Crystal  Space group  Case  Method  Remark  Result  measured
SrRu2O6  P6_3/mcm  -  r2SCAN  -  K0 105 GPa  -
CrAl  Fd-3m  biaxial ε∥ = +3%, (110) plane  PBEsol  -  theoretical Eg 0.30 eV  -
NbSnPtTe6  R3  (0001) biaxial strain, ε∥ = +2%, ε⊥ = 0  optB88-vdW  -  DOS within ~0.2 eV of EF 0.471 states/eV per atom  -
CrPd12  Im-3  -  optB86b-vdW  not the ground state  magnetic moment 0.08 μB per atom  -
CaMgO2  Pmmn  -  r2SCAN  -  theoretical lowest direct band-gap energy E_dir 5.036 eV  -
C6H14O5  C2  -  PET-OMat-S+D3(BJ) (machine-learned potential)  -  volume 7.5 Å³ per atom  volume = 7.92 Å³/atom (296 K, diffraction)
CrAl3  I4/mmm  -  PET-OMat-S (machine-learned potential)  not the ground state  volume 14.7 Å³ per atom  -
Hf3Fe4In  R-3m  -  MACE-MPA-0 (machine-learned potential)  -  c44 74.89 GPa; ν (Hill average) 0.268; aggregate compressional wave velocity VP 4.517 km s⁻¹; polycrystalline transverse sound velocity 2.545 km s⁻¹; elastic Debye temperature θD 338.7 K  -
Z phase (NbCrN)  -  biaxial ε∥ = +1.6%, (100) plane  r2SCAN  -  DOS within ~0.2 eV of EF 0.365 states/eV per atom; E(ε) − E(0) 9.357 meV atom⁻¹; average of the two in-plane principal stresses (tension taken as positive) 8.405 GPa  -
TiPtNiZn  I-4m2  -  r2SCAN  -  DOS within ~0.2 eV of EF 0.422 states/eV per atom; Fermi velocity averaged over the Fermi surface 1.988 10⁵ m/s  -
Pb3Ge2Sn  I-4m2  -1.5% biaxial strain in the (001) plane  PET-MAD-S 1.6 (machine-learned potential)  -  E(ε) − E(0) 2.693 meV atom⁻¹; average of the two in-plane principal stresses (tension taken as positive) -0.836 GPa  -
Rb2LaLuTe4  P2/m  -  SevenNet-0 (machine-learned potential)  -  G_Hill 10.33 GPa; aggregate Young's modulus Y (VRH) 26.80 GPa; ν (Hill average) 0.298; aggregate compressional wave velocity VP 2.614 km s⁻¹; polycrystalline transverse sound velocity 1.403 km s⁻¹; elastic Debye temperature θD 137.1 K  -
CaGeTe2  Fd-3m  -  PBEsol  -  heat of formation -0.80 eV/atom  -
BaMg6Cu2Au2  Amm2  on the lattice of BaMg6Ag2Au2  TM  -  theoretical Eg 0.00 eV  -
CrTaNbN3  P3m1  -  PBEsol  -  volume 9.8 Å³ per atom  -
hexagonal Eu2O3  -  -  TM  -  magnetic moment 2.40 μB per atom  -
Sn4CSi3  Amm2  biaxial ε∥ = -0.5%, (001) plane  GFN1-xTB (tight binding)  -  E(ε) − E(0) 0.263 meV atom⁻¹; average of the two in-plane principal stresses (tension taken as positive) -0.343 GPa  -
AuSnSb  F-43m  -  sX-LDA  doubtful  DOS within ~0.2 eV of EF 0.230 states/eV per atom  -
antiperovskite Sr3GeO  Pnma  under 6 GPa  PBEsol  -  power reflection coefficient at 589 nm 42.42 %; index of refraction at 589 nm 3.666; index of refraction at 193 nm 1.192; imaginary refractive index (193 nm) 1.227  -
C5N4  R3c  under 2 GPa  r2SCAN+D3(BJ)  -  effective mass of electrons 1.72 m_0  -
Co3AgCu4  Cm  -  HSE06  doubtful: it includes the strain energy of another functional's geometry  heat of formation 0.12 eV/atom  -
Li3LuAs2  P-3m1  -  HSE06  -  effective mass of electrons 0.32 m_0  -
ZrScCu  P4/nmm  in the ZrTiCu lattice  r2SCAN  -  average nearest-neighbour interatomic distance 2.705 Å; mean distance between the scandium site and the 8 closest atoms 2.878 Å  -
Sn3Ge12Pb  P3m1  -  MACE-MPA-0 (machine-learned potential)  -  K0 57 GPa  -